First-principles data

Crystal	Space group	Theory	Formation energy [eV per atom]	measured
cesium triborate	P2_12_12_1	SCAN	-2.6	-
CdI2-type germanium diiodide	-	PBEsol	-0.3	formation enthalpy = -77.83 kJ/mol (powder, 298 K, solution calorimetry)
NaYbP2S6	P-1	vdW-DF2	-0.9	-
cubic ruthenium diselenide	-	r²SCAN+rVV10	-0.6	formation enthalpy = -161.5 kJ/mol, or -0.5579 eV/atom (pyrite type, 298 K)
KYbSiS4	P21	SCAN	-1.5	-
Ba4Ge3S9Cl2	P6_3	r²SCAN-L	-1.6	-
Cd4As2I3	Pa-3	rev-vdW-DF2	-0.3	-
2H-tungsten diselenide	P6_3/mmc	r²SCAN-L	-0.6	formation enthalpy = -185.3 kJ/mol, or -0.6402 eV/atom (298 K)
B1 barium sulphide	-	optB86b-vdW	-2.2	formation enthalpy = -460 kJ/mol (298 K, tabulated standard enthalpy)
zircon (ZrSiO4)	-	revTPSS	-3.2	formation enthalpy = -2033.4 kJ/mol (zircon, 298 K)
GaMo4S8	F-43m	PBE+D3	-0.8	-
Na2SrGeS4	R3c	vdW-DF-cx	-1.3	-
Heusler Cu2MnIn	-	revPBE	0.1	-
PbFCl-type strontium fluoride chloride	-	PBEsol	-3.3	-
PtHg	P4/mmm	HSE06	-0.1	-
AlB2-type CrB2	P6/mmm	PBE	-0.4	formation enthalpy = -130 kJ/mol (298 K)
claudetite I (diarsenic trioxide)	-	r²SCAN+D4	-1.3	formation enthalpy = -313 kcal/mol for As4O6, or -1.36 eV/atom (monoclinic, 298 K)
AgAsSe2	R-3m	r²SCANh	-0.1	AgAsSe2 (phase not stated): formation enthalpy = -54.4 kJ/mol (298 K, EMF)
rutile-type osmium dioxide	-	BEEF-vdW	-0.9	formation enthalpy = -294.55 kJ/mol (298 K)
Mo5Ge3	P63/mcm	r²SCANh	0.0	-
Hf5Sn3	P63/mcm	BEEF-vdW	-0.3	-
B2 LaAg	-	PET-OMATPES (a learned potential that was trained on r²SCAN), at its own relaxed structure and not DFT's	-0.3	-
strontium lithium nitridoaluminate	P-1	PBE0	-1.3	-
Cs2Ag2TiS4	P4_2/mcm	optB86b-vdW	-1.1	-